compound & space group & system & theory & remark & result & measured \\
\hline
Zr-Nb-Hg compound ZrNbHg$_6$ & Amm2, No. 38 & - & HSE & - & mean density of states in a window of roughly ±0.4 eV centred on E$_F$ 0.524 states/eV per atom & - \\
Cs$_2$MgBr$_2$Cl$_2$ & I4/mmm, No. 139 & - & PET-MAD-S 1.6 (machine-learned potential) & - & volume per atom 33.6 A^3/atom & - \\
Ti$_3$GeO & Pm$\bar{3}$m, No. 221 & cell parameters taken from Ti$_3$PbO & r²SCAN & - & bulk modulus K 78 GPa & - \\
WReTe$_4$ (tungsten rhenium telluride) & Pmmn, No. 59 & - & rev-vdW-DF2 & - & ΔE$_f$ 0.06 eV/atom & - \\
PbMgS$_2$ (lead magnesium sulfide) & P3m1, No. 156 & at a pressure of 8 GPa & r²SCAN & - & electron effective mass m* 0.51 m0 & - \\
SiGe$_{10}$C$_3$ & Imm2, No. 44 & - & PET-MAD-S 1.6 (machine-learned potential) & - & volume per atom 17.9 A^3/atom & - \\
ordered Ba$_{0.5}$Sr$_{0.5}$Sc$_2$O$_4$ & P$\bar{3}$1m, No. 162 & - & HSE & - & unit-cell edge length a 5.788 Å; unit-cell edge length c 8.081 Å; crystal density 3.773 g/cc; average nearest-neighbour interatomic distance 2.080 Å & - \\
MgZn$_2$O$_3$ (magnesium zinc oxide) & I$\bar{4}$m2, No. 119 & - & GGA-PBEsol & - & volume per atom 11.8 A^3/atom & - \\
MgAs$_2$O$_6$ & P$\bar{3}$1m, No. 162 & - & MACE-MPA-0 (machine-learned potential) & - & volume per atom 10.5 A^3/atom & - \\
Ta-W-Cu compound Ta$_2$W$_2$Cu & I4/mmm, No. 139 & - & r²SCAN & - & bulk modulus K 240 GPa & - \\
Ba$_2$IrO$_4$ (barium iridium oxide) & I4/mmm, No. 139 & biaxial ε$_∥$ = +1%, (001) plane & r²SCAN & - & mean density of states in a window of roughly ±0.2 eV centred on E$_F$ 0.544 states/eV per atom; energy relative to the unstrained structure 2.676 meV per atom; mean in-plane stress (negative in compression) 2.910 GPa & - \\
Np-Pt compound NpPt & Cmcm, No. 63 & biaxial ε$_∥$ = +2%, (001) plane & DFT-LDA & - & total magnetic moment per atom 1.91 μ_B/atom & - \\
Al$_2$MoO$_6$ (aluminum molybdenum oxide) & P$\bar{3}$1m, No. 162 & - & GGA-PBEsol & without LO-TO splitting & highest-frequency Γ mode without LO–TO splitting 831 cm⁻¹ & - \\
TiSn$_3$SSe$_7$ & P3m1, No. 156 & - & mBEEF & - & computed VBM–CBM gap 0.44 eV & - \\
Ta2Ti2S6TeSe & Cm & - & PET-OMAD-S (machine-learned potential) & - & ΔE$_f$ -1.13 eV/atom & - \\
Eu-Mg-Al compound EuMgAl$_3$ & I$\bar{4}$m2, No. 119 & - & r2SCAN+SOC & - & total magnetic moment per atom 1.40 μ_B/atom & - \\
Mg$_2$SiO$_4$ & P$\bar{3}$m1, No. 164 & biaxial ε$_∥$ = -2.4%, (0001) plane & r2SCANh & - & computed VBM–CBM gap 6.73 eV & unstrained Mg2SiO4 (Pnma): optical gap = 8.4 eV (optical absorption and reflectivity) \\
ordered RbTa$_{0.5}$Nb$_{0.5}$O$_3$ & Imm2, No. 44 & applied [010]–[100] shear of +1.12% & TASK & - & electron effective mass m* 0.61 m0 & - \\
AgAlSe$_2$ (silver aluminum selenide) & P$\bar{4}$m2, No. 115 & biaxial ε$_∥$ = -1.5%, (001) plane & GGA-PBEsol & - & volume per atom 23.8 A^3/atom & unstrained AgAlSe2 (I-42d): volume = 23.83 Å³/atom (diffraction) \\
Bi2Te3O10 & C2/c & - & MACE-MPA-0 (machine-learned potential) & doubtful: it relaxed to a cell whose proportions differ from the given one's by over 8% & volume per atom 17.6 A^3/atom & - \\
Ta-Au compound TaAu & P4/mmm, No. 123 & - & r²SCAN & - & ΔE$_f$ -0.04 eV/atom & - \\
NaMgYI$_6$ (sodium magnesium yttrium iodide) & P312, No. 149 & - & MN15-L & - & computed VBM–CBM gap 3.45 eV & - \\
inverse trirutile WV$_2$O$_6$ & - & under uniaxial strain of +1.5% in the [100] direction & HSE & doubtful & computed VBM–CBM gap 1.38 eV & - \\
SrMoO3 & Imma & +0.75% uniaxial strain along [001] & HSE & doubtful & volume per atom 12.4 A^3/atom & - \\